DFT results

At the r2SCAN level, SbAsO3 (P2_1/c) shows an atomic volume of 16.9 Å³ per atom. In experiments on SbAsO3 (P21/c), the volume is 16.33 Å³/atom (diffraction). At the HSE06 level, Li2CaGe (Pnnm) shows a theoretical direct gap Eg^dir of 0.82 eV and a calculated density of 2.45 g/cm3. According to HSE06, CaHfN2 (P6_3/mmc) has a ΔHf of -1.61 eV/atom. At the PBE level, Ta3AlC2 (P6_3/mmc) shows a B0 of 225 GPa. At the r²SCAN+rVV10 level, CaCO3 (P21/m) shows an atomic volume of 11.4 Å³ per atom. In experiments on CaCO3 (R-3c), the volume is 12.25 Å³/atom (297 K, diffraction). At the r²SCANh level, BaBiO2F (P4/nmm) shows an atomic volume of 18.9 Å³ per atom. According to r²SCAN+rVV10, quaternary Heusler TiVCrAl has a ΔHf of -0.33 eV/atom. At the r2SCAN level, ZnRh2Te4 (C2/m) (no spin) shows a modulus of rigidity (G) of 31 GPa and an E-modulus of 80 GPa. At the PBE level, alpha-NaMnO2 shows a maximum on-site magnetic moment of 3.07 μ_B, a net magnetization of 0.00 T, an absolute spin polarisation at the Fermi level of 0.0 % and an energy change from FM to the most stable non-FM ordering of -143 meV per magnetic atom. As measured, it has an ordered moment of 2.92 μB (for Mn). According to r²SCAN+U+rVV10, Li2MoCl4 (P4/mcc) has an atomic volume of 22.8 Å³ per atom. According to r2SCAN, TaV3Ru2B4 (Amm2) has a modulus of rigidity (G) of 153 GPa and an E-modulus of 387 GPa. At the r2SCAN level, IrBe2 (P4/nmm) shows a calculated density of 11.67 g/cm3, a decomposition energy (negative if stable) of 188 meV/atom, an atomisation energy per atom of 5.33 eV/atom and a total density of states (TDOS) at EF of 0.37 per eV per atom. According to HSE06, SrCuTeF (P4/nmm) has a theoretical energy gap of 2.52 eV. At the PBE level, CdMnO3 (Fd-3m) shows a maximum on-site magnetic moment of 2.35 μ_B, a net magnetization of 0.00 T and an energy change from FM to the most stable non-FM ordering of -9 meV per magnetic atom. According to r2SCAN, Nb (Im-3m) has a calculated density of 8.57 g/cm3, an atomisation energy per atom of 6.43 eV/atom and a total density of states (TDOS) at EF of 1.42 per eV per atom. Experiment gives it a density of 8.57 g/cm³ (cubic, 298 K) and a cohesive energy of 7.57 eV per atom (tabulated as surface binding energy, taken equal to cohesive energy). According to r²SCAN+U, MnCrSbO6 (P-42_1m) has a calculated density of 5.80 g/cm3, a decomposition energy (negative if stable) of 16 meV/atom and a total density of states (TDOS) at EF of 0.21 per eV per atom.